Computed values

formula  space group  case  method  remark  result  measured
PdP2  C2/c  (001) surface, 7.5 Å film  PBEsol  -  mean NN distance 2.221 angstrom; slab thickness d between the centres of the outermost atoms 6.191 angstrom; minimum atomic pair distance r_min 2.159 angstrom  -
Ti₂N₂O(010) slab  Cmc2₁  film 6.0 angstroms in thickness  MACE-MPA-0 (machine-learned potential)  -  surface energy 1.2 J/m2  -
gallium(II) sulfide  -  arsenic atom occupying a sulfur lattice site (AsS) in a sheet, in-plane strain ε_xx = ε_yy = +1.2%, 5.56% As  HSE03  doubtful  E_vac − E_CBM 5.6 eV  -
Ti₃CuAl₂(001) slab  P2/m  film 20.4 angstroms in thickness  LDA  -  net spin moment 0.0 μ_B/atom  -
SrCeO3  P3m1  -  PBE  doubtful: it includes the strain energy of another functional's geometry  formation energy per atom -3.1 eV atom⁻¹  SrCeO3 (Pnma): formation enthalpy -1687 kJ/mol (298.15 K, solution calorimetry in HCl + KI)
vacancy-ordered double perovskite Cs2MoCl6  Fm-3m  (111) surface, 18.4 Å film  MACE-MPA-0 (machine-learned potential)  -  surface energy 0.0 J/m2  -
β-beryllium oxide  -  -  PBEsol  -  formation energy per atom -2.8 eV atom⁻¹  BeO (P63mc): formation enthalpy -609.4 kJ/mol (298 K)
3C-silicon carbide(110) slab  -  d_slab = 4.6 Å, hydrogen termination  LDA  doubtful: it includes the strain energy of another functional's geometry  γ (relative to bulk and molecular H₂) -0.187 J/m2  -
ordered Hg₀.₂₅Mg₀.₆₂₅Zn₀.₁₂₅S₀.₅Se₀.₅  Imm2  -  PBEsol  -  formation energy per atom -0.9 eV atom⁻¹  -
B1 hafnium carbide(110) slab  -  film 8.1 angstroms in thickness  LDA  -  mean NN distance 2.217 angstrom; slab thickness d between the centres of the outermost atoms 6.367 angstrom; minimum atomic pair distance r_min 2.163 angstrom  -
ordered Nb₀.₅Ta₀.₅SSe  -  nanosheet  PBEsol  doubtful  mean density of states in a window of roughly ±0.4 eV centred on E_F 0.641 states/eV per atom  -
PtNiGeSi  Pmn2₁  -  PBEsol  -  mean density of states in a window of roughly ±0.4 eV centred on E_F 0.294 states/eV per atom  -
titanium monoxide(112̄0) slab  P6̄m2  film 5.6 angstroms in thickness  LDA  doubtful: it includes the strain energy of another functional's geometry  surface energy 2.8 J/m2  -
Bi₄AsTe₃SeBr  Cm  -  PET-OMat-S+D3(BJ) (machine-learned potential)  -  bulk modulus 34 GPa  -
molybdenum phosphide(112̄0) slab  P6̄m2  film 9.6 angstroms in thickness  LDA  -  mean density of states in a window of roughly ±0.2 eV centred on E_F 0.916 states/eV per atom  -
NiCoB₂(001) slab  P2₁/m  film 10.7 angstroms in thickness  PBEsol  -  mean density of states in a window of roughly ±0.2 eV centred on E_F 0.503 states/eV per atom  -